Calculated properties

2H-tungsten disulfide
functional: DFT-PBE
remark: doubtful: it includes the strain energy of another functional's geometry
energy relative to the R3m phase: -1.25 meV per atom

wurtzite InSb in P63mc
functional: DFT-PBE
a-axis length: 4.674 Å
c: 7.692 Å
ρ: 5.398 g cm⁻³
average nearest-neighbor distance: 2.867 Å
measured: InSb (P63mc): a = 4.571, c = 7.522 Å (nanostructure, X-ray diffraction); InSb (zincblende, F-43m): density = 5.7751 g/cm³ (300 K)

WTaC2 in P3m1, No. 156, ε = -3.6% along [1-100], all other strain components zero
functional: DFT-PBE
remark: doubtful
E_strain: 15.75 meV per atom

CdHgS2 in R3m
functional: PBE0@PBE
theoretical minimum direct energy gap: 1.656 eV

Ag in Fm-3m
functional: DFT-PBEsol
volume: 17 A^3/atom
measured: volume = 17.06 Å³/atom (diffraction)

NbTaO5 in Pm, No. 6, -0.75% uniaxial strain parallel to [100]
functional: DFT-PBEsol
remark: doubtful
harmonic mean of the directional hole effective masses: 2.132 mₑ

Hf3ZrTi2N6 in P-1, -0.8% biaxial strain in the (001) plane
functional: DFT-PBEsol
remark: doubtful: it relaxed to a cell whose proportions differ from the given one's by over 8%
volume: 11 A^3/atom

OsRuAs4 in P2/m, -1.5% uniaxial strain along [001]
functional: DFT-PBE
longest center-to-vertex distance in the As coordination polyhedron: 2.511 Å
mean transverse strain ε_trans: 0.280 %

WMoS4 in P-6m2, No. 187, +1% equibiaxial strain in (0001)
functional: PBE+D3(BJ)
strain along the (0001) plane normal: -0.321 %

Mg2ZnO3 in P-3m1, -1.5% uniaxial strain along [0001], other dimensions held
functional: PBEsol+D3(BJ)
remark: without LO-TO splitting
highest phonon wavenumber at q = 0 (without LO–TO splitting): 637 1/cm

perovskite cesium cadmium fluoride
functional: DFT-PBE
frequency of the lowest Γ-point optical mode (negative values denote imaginary frequencies): 74.61 1/cm
one-third of the trace of the high-frequency dielectric tensor: 2.592

γ′-trinickel aluminide
functional: DFT-PBEsol
second-order elastic constant C12: 169.7 GPa
second-order elastic constant C44: 144.7 GPa
maximum spin magnetic moment on a single atom: 0.239 μB
measured: C12 = 149 GPa, C44 = 125.8 GPa (cubic L12, single crystal), ordered moment = 0.075 μB (cubic Cu3Au type (L1_2), for Ni, magnetisation)

MoReNb2S8, two-dimensional (2D) nanosheet
functional: DFT (LDA)
N(E) within ~0.2 eV of EF: 0.312 states/eV per atom

SnGeSe2 in Pmc21, No. 26, +1% uniaxial strain parallel to [100]
functional: DFT-PBE
remark: doubtful: the k-points may have missed a band edge, or a crossing of bands
conduction-band effective mass: 0.22 mₑ

GeSi5N8 in Pm, +1.5% uniaxial strain along [010]
functional: DFT-PBE
a-axis length: 7.699 Å
unit-cell parameter b: 3.000 Å
c: 7.723 Å
ρ: 3.486 g cm⁻³
average nearest-neighbor distance: 1.752 Å
minimum first-shell distance around Si: 1.726 Å

GaInPSb in Pmm2, No. 25
functional: DFT-PBEsol
frequency of the lowest Γ-point optical mode (negative values denote imaginary frequencies): 50.53 1/cm

AlAs (aluminum arsenide) in Fm-3m, No. 225, in the AlP lattice
functional: PET-MAD-S 1.6 (machine-learned potential)
isotropic shear modulus μ (Hill approximation): 70.86 GPa
isotropic Young's modulus in the Voigt–Reuss–Hill (VRH) scheme: 182.5 GPa
second-order elastic constant C11: 297.0 GPa
second-order elastic constant C12: 66.19 GPa
second-order elastic constant C44: 50.56 GPa
measured: unstrained AlAs (F-43m): shear modulus = 42.4 GPa, Young's modulus = 116 GPa

Cu7Ag2NiPt2 in Pmmm, No. 47
functional: DFT-PBE
volume: 14 A^3/atom

Zn2GeSiN4 in Pc, -1% uniaxial strain along [001]
functional: DFT-PBEsol
longest center-to-vertex distance in the Ge coordination polyhedron: 1.865 Å
mean transverse strain ε_trans: 0.255 %

tetragonal Nb4N3, -0.8% equibiaxial strain in (001)
functional: DFT (LDA)
N(E) within ~0.2 eV of EF: 0.379 states/eV per atom
E_strain: 3.898 meV per atom
mean biaxial stress (tension positive): -6.507 GPa

GeSi3O8 in Immm, No. 71, applied [010]–[100] shear of +2.25%
functional: PET-OMat-S (machine-learned potential)
E_strain: 2.890 meV per atom
shearing stress (τ): 4.846 GPa

rutile manganese(II) fluoride in P42/mnm, No. 136
functional: DFT-PBE
maximum spin magnetic moment on a single atom: 4.422 μB
measured: ordered moment = 5 μB (rutile, for Mn)

Mg2CdZnSe4 in Pm, -2% uniaxial strain along [100]
functional: PBE0@PBE
theoretical minimum direct energy gap: 3.210 eV

In3P2As in P3m1
functional: DFT-PBE
E_f: -0.2 eV per atom

GaIn2Sb3 in P3m1, No. 156, -1% uniaxial strain parallel to [0001]
functional: SevenNet-l3i5 (machine-learned potential)
volume: 34 A^3/atom

AlSc5N6 in Cm, No. 8
functional: DFT (LDA)
theoretical minimum direct energy gap: 1.453 eV

Fe5Pt3Ni2 in P4/mmm, +1.5% uniaxial strain along [100], other dimensions held
functional: PET-OMat-S (machine-learned potential)
E_strain: 2.141 meV per atom
σ (uniaxial, tension positive): 2.008 GPa

B2 ruthenium aluminide, -0.8% uniaxial strain parallel to [001]
functional: DFT-PBE
volume: 14 A^3/atom
measured: unstrained RuAl (Pm-3m): volume = 13.39 Å³/atom (diffraction)

hcp Rh in P63/mmc, +2.4% uniaxial strain along [11-20]
functional: SCAN
N(E) within ~0.2 eV of EF: 1.688 states/eV per atom

TaNbO4 in Pmn21, No. 31
functional: PET-MAD-S 1.6 (machine-learned potential)
frequency of the lowest Γ-point optical mode (negative values denote imaginary frequencies): 81.25 1/cm

AlFeBi2O6 in R3, No. 146, applied [1-100]–[0001] shear of +2.25%
functional: hybrid DFT (HSE06)
remark: doubtful: the step to a band edge, which was taken from another method's bands, may not hold here
theoretical band gap: 3.2 eV

Al3InO6 in Cm, No. 8, in the GaAl3O6 lattice
functional: DFT (r2SCAN)
theoretical band gap: 3.5 eV